Calculated properties

[r2SCAN+rVV10] L12 Cu₃Au (Pm3̄m, No. 221): mean atomic volume = 12.8 A^3/atom [observed: volume 13.08 Å³/atom (diffraction)]
[PET-OMat (a learned potential that was trained on PBE), at its own relaxed structure and not DFT's] CsCl-type YRh: mean atomic volume = 20.2 A^3/atom [observed: volume 19.77 Å³/atom (diffraction)]
[DFT (PBEsol)] antifluorite Na₂Se (Fm3̄m, No. 225): mean atomic volume = 25.9 A^3/atom [observed: volume 26.31 Å³/atom (diffraction)]
[HSEsol] Hg₃AsS₄Br (P6₃mc, No. 186): mean atomic volume = 25.0 A^3/atom
[BLYP] tetragonal TlS (I4/mcm): mean atomic volume = 31.1 A^3/atom [observed: volume 25.76 Å³/atom (diffraction)]
[r2SCANh] zinc-blende BeSe (F4̄3m, No. 216): mean atomic volume = 17.1 A^3/atom
[r2SCAN meta-GGA] BaV₂O₆·H₂O (P2₁2₁2₁, No. 19): mean atomic volume = 13.6 A^3/atom
[B3LYP] K2Mn(SO4)2·2H2O (P-1): mean atomic volume = 12.5 A^3/atom [observed: volume 11.94 Å³/atom (diffraction)]
[optB88-vdW] witherite (BaCO₃) (Pnma, No. 62): mean atomic volume = 15.2 A^3/atom [observed: volume 15.23 Å³/atom (diffraction)]
[optB86b-vdW] YAG (Y3Al5O12) (Ia-3d): mean atomic volume = 10.9 A^3/atom [observed: volume 10.80 Å³/atom (293 K, diffraction)]
[vdW-DF3-opt2] Be₄B (P4/nmm, No. 129): mean atomic volume = 7.8 A^3/atom [observed: volume 8.00 Å³/atom (diffraction)]
[r2SCAN+D4] Ti₂CS MAX phase: mean atomic volume = 12.4 A^3/atom [observed: volume 12.49 Å³/atom (diffraction)]